DFT results

r2SCAN+U predicts that orthorhombic Ca3MnO4 (Pmmm) has a TN of 20 K, a magnetic transition temperature (MFA) of 48 K, a paramagnetic Curie temperature θp of -49 K, a bandwidth of the spin-wave dispersion of 5.0 meV, a max. magnon speed of 3.3 km/s and a lowest magnon velocity of 0.64 km/s.
r2SCAN+U predicts that MgV2O4 (I41/a) has a TN of 60 K, a magnetic transition temperature (MFA) of 167 K, a paramagnetic Curie temperature θp of -59 K, a bandwidth of the spin-wave dispersion of 57 meV, a max. magnon speed of 11 km/s and a lowest magnon velocity of 6.9 km/s. When MgV2O4 (Fd-3m) is measured, the Néel temperature is 45 K. When MgV2O4 (spinel, Fd-3m) is measured, the Curie-Weiss temperature is -600 K.
r2SCAN+U gives MnNbMoO6 (P42nm) a TN of 145 K, a magnetic transition temperature (MFA) of 216 K, a paramagnetic Curie temperature θp of 5.5 K, a bandwidth of the spin-wave dispersion of 118 meV and a max. magnon speed of 6.7 km/s.
DFT (r2SCAN) predicts that trigonal Ba3SrRu2O9 (P-3m1) has a TN of 182 K, a magnetic transition temperature (MFA) of 357 K, a paramagnetic Curie temperature θp of -520 K, a bandwidth of the spin-wave dispersion of 60 meV, a max. magnon speed of 28 km/s and a lowest magnon velocity of 21 km/s.
r2SCAN+U gives rhombohedral cobalt metagermanate (CoGeO3) (R-3) a TN of 31 K, a magnetic transition temperature (MFA) of 44 K, a paramagnetic Curie temperature θp of 5.7 K, a bandwidth of the spin-wave dispersion of 12 meV, a max. magnon speed of 2.1 km/s and a lowest magnon velocity of 1.3 km/s. Experiment gives CoGeO3 (monoclinic, C2/c) a Curie-Weiss temperature of -14 K. Experiment gives CoGeO3 (phase not stated) a Néel temperature of 41 K.
DFT (r2SCAN) predicts that triclinic Li3TiV2O6 (P-1) has a TN of 187 K, a magnetic transition temperature (MFA) of 973 K, a paramagnetic Curie temperature θp of -369 K, a bandwidth of the spin-wave dispersion of 298 meV and a max. magnon speed of 66 km/s.
DFT (r2SCAN) predicts that hexagonal Hf3Co2RhGa3 (P-62m) has a TN of 307 K, a magnetic transition temperature (MFA) of 435 K, a paramagnetic Curie temperature θp of 167 K, a bandwidth of the spin-wave dispersion of 523 meV, a max. magnon speed of 130 km/s and a lowest magnon velocity of 62 km/s.
r2SCAN+U predicts that Rb2MoCl2F4 (C2/m) has a TN of 1.5 K, a magnetic transition temperature (MFA) of 2.1 K, a paramagnetic Curie temperature θp of -0.90 K, a bandwidth of the spin-wave dispersion of 0.76 meV, a max. magnon speed of 0.36 km/s and a lowest magnon velocity of 0.15 km/s.
r2SCAN+rVV10 gives monoclinic MnC6O2N6H8 (C2/m) a TN of 0.92 K, a magnetic transition temperature (MFA) of 5.3 K and a paramagnetic Curie temperature θp of -6.2 K.
r2SCAN+U gives double perovskite Ba2MnMoO6 a TN of 11 K, a magnetic transition temperature (MFA) of 21 K, a paramagnetic Curie temperature θp of -73 K and a bandwidth of the spin-wave dispersion of 4.9 meV. As measured, it has a Néel temperature of 9.37 K (for Mn, of the Mn moments, though 7.9 K by muon spin relaxation, by neutron diffraction, on a powder).
DFT (r2SCAN) predicts that NaMnO2 (Pmmn) has a TN of 158 K, a magnetic transition temperature (MFA) of 364 K, a paramagnetic Curie temperature θp of -411 K and a bandwidth of the spin-wave dispersion of 52 meV. Measurements on NaMnO2 (α) find a Néel temperature of 45 K (neutron powder diffraction).
r2SCAN+U gives trigonal BaCoRuO6 (P312) a TN of 23 K, a magnetic transition temperature (MFA) of 30 K, a paramagnetic Curie temperature θp of 5.7 K, a bandwidth of the spin-wave dispersion of 19 meV and a max. magnon speed of 5.4 km/s.
DFT (r2SCAN) gives LTO La2NiO4 a TN of 235 K, a magnetic transition temperature (MFA) of 532 K and a paramagnetic Curie temperature θp of -489 K. Experiment gives it a Néel temperature of 327 K (orthorhombic Bmab, oxygen excess near zero, sample dependent). Experiment gives La2NiO4 (phase not stated) a Curie-Weiss temperature of -500 K (approximate, high-temperature Curie-Weiss fit, magnetic susceptibility).
r2SCAN+rVV10 gives Cs2TcIBr5 (I4mm) a TN of 20 K, a magnetic transition temperature (MFA) of 29 K, a paramagnetic Curie temperature θp of -50 K, a bandwidth of the spin-wave dispersion of 6.8 meV, a max. magnon speed of 5.5 km/s and a lowest magnon velocity of 2.7 km/s.
DFT (r2SCAN) gives orthorhombic Fe2Ge3 (Pcca) (remark: With all its spins parallel, the crystal lies 125 meV per spin above this order in r2SCAN, which is far less than in the model. So its spins don't follow the model, and none of these values can be relied on) a TN of 854 K, a magnetic transition temperature (MFA) of 1220 K, a paramagnetic Curie temperature θp of -1800 K, a bandwidth of the spin-wave dispersion of 638 meV and a max. magnon speed of 160 km/s.
r2SCAN+U+rVV10 gives MnPO3F·2H2O (P-1) a TN of 4.6 K, a magnetic transition temperature (MFA) of 8.1 K, a paramagnetic Curie temperature θp of -5.5 K, a bandwidth of the spin-wave dispersion of 0.94 meV, a max. magnon speed of 0.46 km/s and a lowest magnon velocity of 0.17 km/s.